LaAs₂O₄I in P4/mmm by hybrid DFT (HSE06) (remark: without LO-TO splitting) -> top zone-centre optical mode 544 1/cm
V₂ZnCu in P4mm by PET-MAD-S 1.6 (machine-learned potential) -> min. optical phonon freq. at Γ (imag. as negative) 162.2 1/cm
LaNiSb2 in P4/nmm, -0.5% biaxial strain in the (110) plane by hybrid DFT (HSE06) -> average volume per atom 24 Å³/atom
rock-salt VC by DFT (PBEsol) -> electronic density of states near the Fermi level (within about 0.4 eV) 0.546 states/eV per atom, max. Γ phonon freq. (computed cell) 655.1 1/cm
AgZnInS₃ in Cm, same cell size and shape as AgCdInS₃ by DFT (r2SCAN) (remark: without LO-TO splitting) -> top zone-centre optical mode 316 1/cm
Zr₂FePd in P4/mmm by r²SCAN+SOC -> electronic density of states near the Fermi level (within about 0.4 eV) 0.795 states/eV per atom, largest single-site spin moment (m_max) 1.949 μB, maximum absolute site-resolved orbital moment m_orb 0.034 μB
MgSnS₃ in R3̄ by HSE06+D3(BJ) -> min. optical phonon freq. at Γ (imag. as negative) 87.95 1/cm
LiRh2Ga in Fm-3m, on the lattice of LiRh2Al by GAM -> min. optical phonon freq. at Γ (imag. as negative) 190.5 1/cm
InAl₃P₃As in P3m1, same cell size and shape as InGa₃P₃As by DFT (r2SCAN) -> mean nearest-neighbour distance 2.403 Å, Al-site bond length averaged over the 4 nearest neighbours 2.412 Å
AlRuAs in P4/nmm by hybrid DFT (HSE06) -> electronic density of states near the Fermi level (within about 0.2 eV) 0.137 states/eV per atom, polycrystalline shear modulus in the Voigt-Reuss-Hill approximation 81.99 GPa, isotropic Young's modulus in the Voigt–Reuss–Hill (VRH) scheme 208.8 GPa, second-order elastic constant C11 253.0 GPa, second-order elastic constant C12 120.2 GPa, second-order elastic constant C13 75.56 GPa
HgZnSSe in R3m by DFT (PBEsol) (remark: without LO-TO splitting) -> top zone-centre optical mode 292 1/cm
TlMgInI₂Br₄ in C2 by hybrid DFT (HSE06) -> calculated lowest direct band-gap energy E_dir 3.076 eV
RbKSeS in P3m1 by SCAN -> CBM effective mass 0.39 m0
AuRhS₂ in R3̄m by rev-vdW-DF2 -> average volume per atom 19 Å³/atom
ZrIrPtZn in I-4m2 by PET-OMat-S (machine-learned potential) -> min. optical phonon freq. at Γ (imag. as negative) 115.2 1/cm
BaSrZnGe in R3m by PET-OMat-S (machine-learned potential) -> min. optical phonon freq. at Γ (imag. as negative) 47.33 1/cm
Pd9AlIn2 in Immm, +1.6% biaxial strain in the (001) plane by DFT (r2SCAN) -> electronic density of states near the Fermi level (within about 0.4 eV) 0.478 states/eV per atom, energy difference ΔE with respect to the unstrained lattice 3.809 meV atom⁻¹, mean in-plane normal stress in the tension-positive convention 2.231 GPa
BaSr2As2 in P-3m1 by MACE-MPA-0 (machine-learned potential) -> second-order elastic constant C44 24.77 GPa, max. Γ phonon freq. (computed cell) 146.4 1/cm, ν_VRH 0.281, aggregate compressional wave velocity V_P 3.545 km s⁻¹, polycrystalline transverse sound velocity 1.957 km s⁻¹, Debye temperature from elastic constants 196.2 K
ZrAs₂O₆F₂ in P3̄m1 by r²SCAN0 -> calculated lowest direct band-gap energy E_dir 7.049 eV
dolomite (CaMgC₂O₆), +0.5% [0001] uniaxial strain by PET-OMAD-S (machine-learned potential) -> average lattice thermal conductivity at 300 K 5.851 W m-1 K-1, κ_L (⊥ c, 300 K) 6.056 W m-1 K-1, lattice thermal conductivity κ_L along c at 300 K 5.441 W m-1 K-1, isotopically pure lattice thermal conductivity κ_pure at 300 K, averaged over x, y and z 5.882 W m-1 K-1; vs experimental value: CaMgC2O6 (R-3): thermal conductivity = 5.1 W/(m K) (polycrystal, 308 K, measured on a machined disk); unstrained CaMgC2O6 (dolomite, R-3): thermal conductivity = 4.7 W/(m K) (single crystal, in the basal plane, 298 K), thermal conductivity = 4.3 W/(m K) (single crystal, along c, 298 K)
CaYAu₂Ge₂ in P3̄m1 by hybrid DFT (HSE06) -> second-order elastic constant C33 68.24 GPa, second-order elastic constant C44 37.76 GPa, ν_VRH 0.272, aggregate compressional wave velocity V_P 3.815 km s⁻¹, polycrystalline transverse sound velocity 2.134 km s⁻¹, Debye temperature from elastic constants 253.6 K
Au₄In₃GaO₈ in P3̄m1 by DFT (r2SCAN) -> ΔE_f -1.2 eV per atom
NbV₅In₂ in I4/mmm by MACE-MPA-0 (machine-learned potential) -> max. Γ phonon freq. (computed cell) 218.1 1/cm, mixing energy relative to Nb₃In and V₃In in the P4/mmm structure 21.32 meV atom⁻¹
Rb₂Ag₂HfS₄ in C222 by HLE17 -> CBM effective mass 0.53 m0